Calculations on the (001) surface of Ta3GeSi5 (C2) (13.3 Å film) with PBE yield a density of states within about 0.2 eV of the Fermi energy of 0.631 states/eV per atom.
Calculations on a sheet of ordered W$_{0.5}$Mo$_{0.5}$S$_2$ (Cm) (2 layers thick) with MS2 yield a calculated minimum direct band gap of 1.730 eV. Experiment gives bulk W0.5Mo0.5S2 (alloy, 2H, P63/mmc) a smallest direct gap of 1.94 eV (80 K, reflectance spectroscopy).
With PBEsol, we obtain for the ordered Mg$_{0.5}$Zn$_{0.5}$O(11$\bar{2}$0) surface (R$\bar{3}$m) (4.5 Å slab) a calculated minimum direct band gap of 0.307 eV. In the lab, Mg0.5Zn0.5O (alloy, P63mc) shows a band gap of 4.5 eV (film).
Calculations on Hg substituting for Na in NaIO2F2 (Cmcm) (1 in 4) with LDA (remark: doubtful) yield a total magnetic moment per cell of 1 μ_B.
With MACE-MPA-0 (machine-learned potential), we obtain for zinc silicate (Pbam) a volume of 10 A^3/atom. When Zn2SiO4 (R-3) is measured, the volume is 12.46 Å³/atom (diffraction).
With r2SCAN, we obtain for the Pd$_7$Se$_2$(010) surface (P2$_1$/c) (8.0 Å slab) a density of states within about 0.2 eV of the Fermi energy of 0.615 states/eV per atom.
With PBE, we obtain for the ordered TiGa$_{0.5}$Al$_{0.5}$(110) surface (Pmmm) (9.3 Å slab) an average nearest-neighbour interatomic distance of 2.774 Å, a slab thickness d between the centres of the outermost atoms of 7.142 Å and a separation of the closest pair of atoms of 2.755 Å.
With WC, we obtain for the NiAs-type chromium monotelluride(11$\bar{2}$0) surface (8.3 Å slab) (remark: doubtful: it includes the strain energy of another functional's geometry) a γ$_{surf}$ of 0.6 J m⁻².